| Crystal | Space group | System | expt. | Theory | Remark | Result |
|---|---|---|---|---|---|---|
| La4PTe3 | R-3m, rhombohedral | - | - | PET-OMat-S (machine-learned potential) | - | lowest zone-centre optic mode frequency (negative when imaginary) 54.08 cm-1 |
| Ga2Se2Te | I41md, tetragonal | under biaxial strain of +1% in the (100) plane, other dimensions fixed | - | GGA-PBEsol | doubtful | CBM effective mass 0.36 m_0 |
| SnP2O6F2 | P-3, trigonal | - | - | SevenNet-0+D3(BJ) (machine-learned potential) | - | E_form -2.24 eV/atom |
| CdSiP2 | I-42d | -2.4% uniaxial strain along [110] | unstrained CdSiP2 (chalcopyrite, I-42d): smallest direct gap = 2.71 eV (90 K, thermoreflectance) | r2SCAN0+SOC | - | calculated direct gap E_g,dir 2.893 eV |
| VSiCSn | Pmm2, orthorhombic | - | - | PET-OMat-S (machine-learned potential) | - | lowest zone-centre optic mode frequency (negative when imaginary) -103.5 cm-1 |
| GaAl6Sb4As3 | R3m, rhombohedral | under biaxial strain of +3% in the (0001) plane, other dimensions fixed | - | r2SCAN meta-GGA | - | calculated direct gap E_g,dir 0.443 eV |
| Cd2SnGeP4 | Ama2 | - | - | MACE-MPA-0 (machine-learned potential) | - | mean atomic volume 25.4 Å^3/atom |
| Mn2MoN | R3m, rhombohedral | - | - | GGA-PBEsol | - | net magnetic moment μ 0.33 μ_B/atom |
| Al4SnC2Se | P-6m2, hexagonal | - | - | r2SCAN meta-GGA | - | density 4.883 g cm⁻³; average distance from each atom to its closest neighbor 2.292 Å; length of lattice vector a 3.226 Å; c-axis length 12.44 Å; mean distance d_avg of the 3 nearest atoms from the Al site 2.124 Å |
| TaW3S7Te | P3m1, trigonal | +1.5% uniaxial deformation along [11-20] | - | r2SCAN+D3(BJ) | - | mean atomic volume 19.3 Å^3/atom |
| rock-salt TiC | Fm-3m | - | volume = 10.13 Å³/atom (diffraction) | WC | - | mean atomic volume 9.9 Å^3/atom |
| CrOCl | - | sheet, -1% uniaxial strain in its plane, at right angles to a shortest lattice vector | - | r2SCAN meta-GGA | - | ionization potential 6.42 eV |